Compound & Symmetry & System & Method & Mean atomic volume [Å³ per atom] & measured \\
\hline
Fe3Pd2Pt2Ni & I4mm, tetragonal & 1/1 superlattice & EAM (force field) & 13 & - \\
Cu3Ni3Sn2 & P-6m2, hexagonal & 1/1 superlattice & DFT (PBEsol) & 13 & - \\
AgCu3Au3In & P3m1, trigonal & 2/2 superlattice & PET-MAD-S 1.6 (machine-learned potential) & 16 & - \\
rock-salt KBr & Fm-3m & - & AM05 & 37 & volume = 35.69 Å³/atom (diffraction) \\
K6OSe2 & P-3m1, trigonal & - & r2SCAN meta-GGA & 29 & - \\
Sc4Ru2LiCu & P4/mmm, tetragonal & 1/1 superlattice & PET-OMat-S (machine-learned potential) & 17 & - \\
LaScZr2P4 & P2/m, monoclinic & 1/1 superlattice & PET-OMat-S (machine-learned potential) & 21 & - \\
BaSrO2 & P-3m1 & 2 + 2 superlattice & PET-OMAD-S (machine-learned potential) & 18 & - \\
LiCuSiS3 & P1, triclinic & 2/2 superlattice & SevenNet-0 (machine-learned potential) & 19 & - \\
ordered NaCuBr0.5Cl0.5I & P3m1, trigonal & 2/2 superlattice & DFT (PBEsol) & 29 & - \\
TiNb & P-6m2, hexagonal & 1/1 superlattice & DFT-LDA & 17 & - \\
marcasite-type ruthenium dinitride & - & - & mBEEF & 9 & - \\
MnRuAs4 & P2/m, monoclinic & - & PET-OMat-S (machine-learned potential) & 17 & - \\
HgBiAs & R3m, rhombohedral & - & DFT (PBEsol) & 27 & - \\
CuIrAl10 & Pmmm, orthorhombic & 2/2 superlattice & PET-MAD-S 1.6 (machine-learned potential) & 15 & - \\
Ac2H2ClFI2 & R3m, rhombohedral & 1/1 superlattice & PET-MAD-S 1.6+D3(BJ) (machine-learned potential) & 25 & - \\